Q: What does EAM (force field) give for beta-Ti3Au?
A: The volume is 18.4 Å³ per atom.
In experiments on it, the volume is 16.54 Å³/atom (diffraction).

Q: What does PBEsol give for cubic cesium cadmium chloride?
A: The volume is 28.1 Å³ per atom.
In experiments on CsCdCl3 (Pm-3m), the volume is 28.12 Å³/atom (diffraction).

Task: estimate the LDA result for NaNCO [R3m] (+1.2% biaxial strain parallel to (0001)).
Answer: volume 13.1 Å³ per atom
In experiments on unstrained NaNCO (R3m), the volume is 13.93 Å³/atom (diffraction).

Q: What does PBEsol give for PbGe14Si [P3m1] (1 GPa)?
A: The volume is 23.4 Å³ per atom.

Task: estimate the PET-OMat-S (machine-learned potential) result for NiIr2Se4 [C2/m] (uniaxially strained by -2.4% along [001]).
Answer: volume 18.6 Å³ per atom

Task: estimate the HSE06 result for In2Ga5P6Sb [R3m] (+2.25% biaxial strain parallel to (0001)).
Answer: volume 23.8 Å³ per atom

Q: What does HSE06 give for CsAgPdSe2 [Imm2]?
A: The volume is 30.5 Å³ per atom.

Task: estimate the MACE-MPA-0 (machine-learned potential) result for SrPd5Ge2 [Immm] (6 GPa).
Answer: volume 17.4 Å³ per atom

Task: estimate the r2SCAN result for La3Mg4Y [P4/mmm].
Answer: volume 30.5 Å³ per atom

Task: estimate the rVV10 result for C4H7BrINS2 [Cc] (6 GPa) (remark: doubtful: the cell isn't fully relaxed).
Answer: volume 11.3 Å³ per atom
Experiment gives C4H7BrINS2 (Cc) at ambient pressure a volume of 14.56 Å³/atom (293 K, diffraction).

Task: estimate the PBEsol result for BaSrNH [Cm] (+1% biaxial strain parallel to (010)).
Answer: volume 20.7 Å³ per atom

Task: estimate the r2SCAN result for Cs2Hg2Te3 [C2/m].
Answer: volume 43.3 Å³ per atom